Simulation summary

Formula & Symmetry & System & Theory & Calculated E$_{g}$ [eV] & experiment \\
\hline
NaKPdC2 & P3m1 & - & sX-LDA & 2.0 & - \\
hexagonal WFe$_{5}$ & P-62m, No. 189 & in the unit cell of WNi$_{5}$ & HSE06 hybrid DFT & 0.0 & - \\
Nb5Mo3 & P4/mmm & - & HSEsol+SOC & 0.0 & - \\
zircon LuVO$_{4}$ & - & uniaxial strain ∥ [001]: +2.4%, transverse dimensions constant & r2SCAN meta-GGA & 3.2 & unstrained LuVO4 (I41/amd): band gap = 3.8 eV (single crystal) \\
rhombohedral Sn$_{4}$PbSeTe$_{4}$ & R3m, No. 160 & - & HSE06 hybrid DFT & 0.5 & - \\
trigonal Bi$_{3}$Sb$_{2}$Te & P-3m1, No. 164 & - & HSE06 hybrid DFT & 0.0 & - \\
Pt3Au6ZnHg2 & Cmm2 & -2% biaxial strain in the (100) plane & HSE06 hybrid DFT & 0.0 & - \\
monoclinic ordered In$_{0.25}$Ga$_{0.25}$Al$_{0.5}$P$_{0.5}$Sb$_{0.5}$ & P2 & -1.2% (001) biaxial strain & M06 & 1.5 & - \\
orthorhombic Zn$_{3}$STe$_{2}$ & Imm2, No. 44 & - & HSE06 hybrid DFT & 2.0 & - \\
monoclinic W$_{3}$MoS$_{4}$O$_{4}$ & Pm, No. 6 & uniaxial strain ε = -1% along [100] & HISS & 1.4 & - \\
altaite (PbTe) & - & uniaxial strain ε = +2.25% along [110] & r2SCAN+SOC & 0.0 & unstrained PbTe (rock salt, Fm-3m): band gap = 0.19 eV (4 K, earlier experiment) \\
tetragonal BeCdO$_{2}$ & I-42d, No. 122 & - & HSE06 hybrid DFT & 2.9 & - \\
Rb2MgCl4 & I4/mmm & - & AK13 & 7.7 & - \\
hexagonal Sr$_{3}$ZnMg$_{3}$Si$_{2}$ & P-62m, No. 189 & in the unit cell of Sr$_{3}$ZnAl$_{3}$Si$_{2}$ & DFT-LDA & 0.0 & - \\
HfZrHg2 & P4mm & - & rev-vdW-DF2 & 0.0 & - \\
PbBr3 & C2/m & +1.12% shear strain between [100] and [010] & rVV10 & 1.6 & - \\
rhombohedral KNbO3 & R3m & - & GLLB-SC & 4.5 & - \\
cubic Sc$_{6}$SiGeC$_{2}$ & Fm-3m, No. 225 & (001) plane strained biaxially by -1.6% & SCAN & 0.0 & - \\
orthorhombic Ta$_{5}$In$_{3}$ & Cmmm, No. 65 & - & AM05 & 0.0 & - \\
orthorhombic NbTi$_{3}$N$_{4}$ & Pmmm, No. 47 & - & r2SCAN+SOC & 0.0 & - \\
monoclinic PtV$_{2}$S$_{4}$Se$_{2}$ & C2/m, No. 12 & in the unit cell of PtNb$_{2}$S$_{4}$Se$_{2}$ & HSE06+D3(BJ) & 0.0 & - \\
monoclinic C$_{3}$IN & P2$_{1}$/m, No. 11 & under 6 GPa pressure & HSE06+D3 & 3.2 & - \\
SrLu2S2H4 & I4/mmm & +0.5% uniaxial strain along [100] & HLE17 & 1.7 & - \\
rhombohedral LaScO$_{3}$ & R-3, No. 148 & - & rVV10 & 3.9 & LaScO3 (Pnma): band gap = 6.0 eV (onset of optical conductivity) \\
monoclinic BaAg$_{2}$SnS$_{2}$Se$_{2}$ & C2, No. 5 & (001) plane strained biaxially by +1% & HSE06 hybrid DFT & 1.2 & - \\
trigonal GeSb$_{4}$Se$_{7}$ & P-3m1, No. 164 & applied [1-100]–[0001] shear of +3% & HISS & 0.5 & - \\
cubic K$_{2}$NaAs & F-43m, No. 216 & - & r2SCAN+D3(BJ) & 1.2 & - \\
monoclinic ordered In$_{0.25}$Ga$_{0.25}$Al$_{0.5}$P & Cm & -1.5% (001) biaxial strain & PBE0 & 2.7 & - \\
tetragonal Sr$_{3}$Sc$_{2}$O$_{5}$S & P4/mmm, No. 123 & +2.25% (001) biaxial strain, out-of-plane dimension fixed & HSE06 hybrid DFT & 4.4 & - \\
tetragonal Ca$_{2}$InGaN$_{2}$ & P4mm, No. 99 & under 9 GPa pressure & HSE06 hybrid DFT & 0.0 & - \\
Pd4Se & P-421c & -3% biaxial strain in the (001) plane & r2SCAN meta-GGA & 0.0 & unstrained Pd4Se (P-421c): band gap = 0 eV (a metal, no gap) \\
VW & Cmmm & - & HSE06 hybrid DFT & 0.0 & - \\